Calculated properties

r2SCAN predicts that the Hᵢ defect in Pd₅Si (palladium silicide) (C2/m) has a binding energy of a single interstitial H atom of -0.06 eV, a ΔV_rel(H_i) of 3.8 Å³ and a ΔM_tot of the cell on adding one H atom of 0.00 μB.

r²SCAN+rVV10 predicts that ilmenite-type TiSnO3 (R-3) has a mass per unit volume of 4.69 g/cm^3, a formation energy with respect to competing phases of 24 meV per atom and a cohesive energy per atom of 5.95 eV atom⁻¹.

r2SCAN predicts that Ce₅Zr₃O₁₆ (cerium zirconium oxide) (C222) has a modulus of elasticity in shear of 52 GPa and a Young's modulus (Y) of 140 GPa.

r²SCAN+rVV10 gives ordered BeTe₀.₇₅Se₀.₂₅ (P-4m2) a calculated minimum vertical gap between the valence and conduction bands of 2.23 eV.

the study of a defect in HSE06 (with r²SCAN's lattice and size correction) gives the Ta_Bi defect in Bi₂MgO₄ (bismuth magnesium oxide) (C2/m) an E_C − E_D (HSE06) of 0.25 eV and a deepest defect level from the nearest band edge (HSE06) of 0.31 eV.

r²SCAN+rVV10 gives the (100) ordered Mg₀.₂Zn₀.₈O surface (I-4m2) a surface energy γ of 1.4 J/m2.

r2SCAN predicts that Tl₄Pt₄O₁₃ (thallium platinum oxide) (F-43m) (no spin) has an enthalpy of formation of -0.8 eV atom⁻¹.

r2SCAN gives Ge2 N3 Na1 (Cmc2₁) a bulk modulus K of 149 GPa.

r2SCAN predicts that InIr₂O₆ (indium iridium oxide) (P2₁/m) has an enthalpy of formation of -1.1 eV atom⁻¹.

a search for surface states (r²SCAN+rVV10) predicts that LaGeS3 (P21/c) (remark: may differ on a face or cut of like energy) has a calculated extension of empty surface states into the gap from the conduction band edge of 0.00 eV, a calculated energy by which filled surface states extend into the bandgap of 0.00 eV and a calculated portion of the bandgap spanned by surface states of 0.00 eV.

LDA predicts that Bi3TeS6 (P21/m) has a cell volume per atom of 25 Å^3/atom.

r2SCAN gives BaZn₂O₃ (barium zinc oxide) (Cmc2₁) a bulk modulus K of 102 GPa.

r²SCAN with the RPA's correction gives the neutral V_B defect in orthorhombic WB a formation energy of a neutral vacancy of the highest-electronegativity element, including the random phase approximation correction of 0.36 eV.

RPA, on RPBE's structures predicts that a (31-2)-oriented surface of TiNb₄C₄ (titanium niobium carbide) (C2/m) (sites: 1) has a ΔE_H* (RPA) of -0.83 eV.

DD-RSH-CAM with spin-orbit coupling gives ordered Ga₀.₅Al₀.₅As₀.₅P₀.₅ (I2₁2₁2₁) a calculated DD-RSH-CAM direct–fundamental gap difference E_g,dir − E_g of 0.05 eV.

r2SCAN predicts that the (010) Cd1 Cu2 S1 Se3 Si1 surface (Cm) has a surface energy γ of 0.5 J/m2.

r2SCAN predicts that the (001) intermetallic ScMn₂ surface (Cmcm) has a surface energy γ of 1.9 J/m2.

r2SCAN predicts that ThAl3 (Pm-3m) has a cell volume per atom of 22 Å^3/atom.

r2SCAN gives NaBeSb (sodium beryllium antimonide) (P6₃/mmc) a cell volume per atom of 23 Å^3/atom. In experiments on it, the volume is 23.10 Å³/atom (diffraction).

r2SCAN gives intermetallic Cs₃Au (C2/m) a calculated band gap E_g of 0.0 eV.

r²SCAN+rVV10 predicts that NaClO₄·2H₂O (P-1) has a cell volume per atom of 11 Å^3/atom.

G0W0@r²SCAN, before the exciton predicts that Rb2NaZn2H5C4O14 (P21/c) has a calculated QP gap E_g (G₀W₀, no e–h interaction) of 7.77 eV.

r²SCAN+rVV10 gives scheelite-type NaReO₄ a modulus of elasticity in shear of 19 GPa and a Young's modulus (Y) of 50 GPa.

r²SCAN+U predicts that the neutral Va_V defect in O7 P2 V1 (Fdd2) has a total magnetic moment difference (cell with one vacancy minus perfect cell) of 1 μB.

r2SCAN predicts that intermetallic Sc₅Ni₂Ga₅ (C2/m) has a net spin moment of 0.0 μ_B/atom.

r²SCAN, against HSE06's band edges gives interstitial H in GeSi3 (P-4m2) a donor transition level below the conduction band minimum of 0.35 eV, an energy separation between the deepest defect level and the nearest band edge of 0.35 eV, an acceptor ionization energy ΔE_A from the valence band edge of 0.58 eV and a formation energy of interstitial H⁺ with the Fermi level at the valence band maximum of 1.62 eV.

r2SCAN gives Ba6Ni5O15 (R32) (remark: the magnetic order is undecided) a largest atomic magnetic moment of 1.62 μB, a magnetization of 0.06 T and an energy by which FM order is favored over the best competing order of 0.0 meV per magnetic atom.

HSE06 predicts that Ba3MgTa2O9 (P-3m1) has a calculated minimum vertical gap between the valence and conduction bands of 5.06 eV and a calculated band gap including spin-orbit coupling of 4.81 eV.

r2SCAN predicts that NiSc₈Al₇F₄₈ (nickel scandium aluminum fluoride) (R-3) has a mass per unit volume of 3.04 g/cm^3, a formation energy with respect to competing phases of 7 meV per atom and a cohesive energy per atom of 5.57 eV atom⁻¹.

HSE06 predicts that B1 Nb1 Ni2 O6 (Pnma) has a calculated band gap E_g of 4.5 eV.

r2SCAN gives Ca2 Mg1 O8 P2 (P2₁/c) a net spin moment of 0.0 μ_B/atom.

HSE06 predicts that CaBi2Se4 (R-3m) has a net spin moment of 0.0 μ_B/atom.